Simulation summary

TaSSe (P-6m2) was studied in revTPSS, where its electronic density of states near the Fermi level (within about 0.2 eV) equals 0.780 states/eV per atom.

Within PBE0@PBE, Cd2Zn2S3Se (P3m1) (+3% biaxial strain in the (0001) plane, other dimensions held) is found to have a theoretical smallest valence-to-conduction band gap at the same k-point of 2.835 eV.

TiRuO4 (P21/c) was studied in MACE-MPA-0 (machine-learned potential), where its volume per atom equals 10.0 Å³/atom.

As measured, NiWO4 (P2/c) has an ordered moment of 2.25 μB (single crystal, for Ni, single-crystal neutron diffraction). NiWO4 (P2/c) (spins alternating (001) planes) was studied in DFT-PBE, where its largest atomic spin magnetic moment equals 1.524 μB and its energy with respect to the ferromagnetically initialized state equals -13.45 meV per Ni atom.

CdZnO2 (P3m1) was studied in DFT-r2SCAN, where its theoretical bandgap equals 0.40 eV.

In experiments on unstrained WO3 (P21/c), the density is 7.16 g/cm³ (crystalline, approximate). In experiments on unstrained WO3 (α (tetragonal), P4/nmm), a = 5.25, c = 3.915 Å (phase stable 720 to 900 C). WO3 (P4/nmm) (+0.75% uniaxial strain along [001]) was studied in DFT-PBEsol, where its cell length a equals 5.331 Å, its c equals 3.943 Å, its calculated density equals 6.872 g/cm^3, its ⟨dNN⟩ equals 1.835 Å, its shortest O–neighbor distance in the first coordination shell equals 1.769 Å and its longest O bond length in the first coordination shell equals 1.901 Å.

Within HSE06@PBE, YGa2Al3N6 (Cm) is found to have a theoretical smallest valence-to-conduction band gap at the same k-point of 3.846 eV.

In experiments on BaZr0.5Sn0.5O3 (alloy, Pm-3m), the band gap is 4.2 eV (UV-vis diffuse reflectance at room temperature). Ba2ZrSnO6 (Fm-3m) was studied in HSE06@PBE, where its theoretical bandgap equals 6.05 eV.

Within DFT-r2SCAN, HfTi3CN3 (Amm2) is found to have a formation enthalpy of -1.73 eV per atom.

Within MACE-MPA-0 (machine-learned potential), MgZn3Se4 (Pmm2) is found to have a volume per atom of 24.6 Å³/atom.

Within r²SCAN+rVV10, Pb2Sc2Te5 (Cm) (remark: doubtful) is found to have a theoretical bandgap of 0.90 eV.

Within DFT-PBEsol, an atomically thin sheet of MoTe2 (+1.6% uniaxial strain in its plane, at right angles to a shortest lattice vector) is found to have a hole conductivity effective mass (directional harmonic mean) of 0.668 m_e, an E_strained − E_unstrained of 2.271 meV atom⁻¹ and an in-plane uniaxial stress (+ tensile, − compressive) of 1.334 N/m.

Within GLLB-SC, BiAsSe2Te (R3m) is found to have a hole conductivity effective mass (directional harmonic mean) of 0.175 m_e.

Within DFT-PBEsol, HfZrSe4 (I-4m2) is found to have a cell length a of 5.271 Å, a c of 10.92 Å, a calculated density of 6.408 g/cm^3, a ⟨dNN⟩ of 2.631 Å, a shortest Hf–neighbor distance in the first coordination shell of 2.625 Å and a longest Hf bond length in the first coordination shell of 2.637 Å.

Cd4SSe2Te (P3m1) was studied in DFT (LDA), where its volume per atom equals 27.9 Å³/atom.

CuAl5 (P-3m1) (-3% uniaxial strain along [0001]) was studied in EAM (force field), where its volume per atom equals 15.8 Å³/atom.

Within DFT-PBEsol, SnSi5Ge5C (Pm) (+1% uniaxial strain along [100]) is found to have a volume per atom of 20.3 Å³/atom.

In2PAs (P-4m2) was studied in DFT-r2SCAN, where its theoretical bandgap equals 0.54 eV.

PdNi3Ge2Si2 (Pm) (-1% uniaxial strain along [100]) was studied in DFT-PBE, where its longest Ni bond length in the first coordination shell equals 2.842 Å and its mean ε_trans equals 0.328 %.

An atomically thin sheet of Ga2TeSe (-1% uniaxial strain in its plane, at right angles to a shortest lattice vector) was studied in DFT (LDA) (remark: doubtful), where its E_vac − E_VBM equals 5.61 eV.

Within DFT (LDA), SiGeO4 (Cmmm) is found to have a theoretical bandgap of 2.63 eV.

MgY (P-6m2) was studied in DFT-PBEsol, where its calculated density equals 3.441 g/cm^3, its ⟨dNN⟩ equals 3.303 Å, its cell length a equals 3.397 Å, its c equals 16.40 Å and its min. NN distance for Mg equals 3.211 Å.

CdZnTe2 (R3m) (-2.25% biaxial strain in the (0001) plane) was studied in DFT (LDA), where its E_strained − E_unstrained equals 8.698 meV atom⁻¹ and its mean in-plane stress σ∥ (positive = tensile) equals -2.123 GPa.

Within DFT (LDA), NiCu3Al3 (Cm) (-2.25% uniaxial strain along [010], other dimensions held) is found to have an electronic density of states near the Fermi level (within about 0.2 eV) of 0.239 states/eV per atom.

Within TPSS, Al2AsSb (P4/mmm) (at 2 GPa) is found to have a volume per atom of 20.6 Å³/atom.

MgPbO2 (P4mm) was studied in rev-vdW-DF2 (remark: doubtful), where its volume per atom equals 17.5 Å³/atom.

Within PBE0, Pb2HfTiO6 (Fm-3m) (remark: doubtful: the step to a band edge, which was taken from another method's bands, may not hold here) is found to have a theoretical bandgap of 4.60 eV.

Within rev-vdW-DF2, Mg2CuGeO4 (Cm) (-1.5% uniaxial strain along [001]) is found to have a cell length a of 4.282 Å, a b of 4.194 Å, a c of 9.403 Å, a calculated density of 5.004 g/cm^3, a ⟨dNN⟩ of 2.017 Å and a shortest Mg–neighbor distance in the first coordination shell of 2.006 Å.

When SiO2 (quartz, P3121) is measured, the band gap is 9.0 eV (approximate). high quartz (SiO2) was studied in PBE0@PBE, where its theoretical bandgap equals 8.14 eV.

Within DFT-PBE, HfMoO5 (Pm) (-1.5% uniaxial strain along [100]) is found to have a theoretical smallest valence-to-conduction band gap at the same k-point of 0.767 eV.

Within DFT-PBE, NaAsF6 (Fm-3m) (on the lattice of NaSbF6) is found to have a Hill-averaged Poisson ratio of 0.305, a longitudinal wave velocity of the polycrystalline aggregate of 2.581 km/s, a S-wave velocity of the polycrystalline material of 1.366 km/s and a ΘD (elastic) of 169.8 K.

Zr2AlC MAX phase was studied in DFT-PBE, where its electronic density of states near the Fermi level (within about 0.2 eV) equals 0.330 states/eV per atom.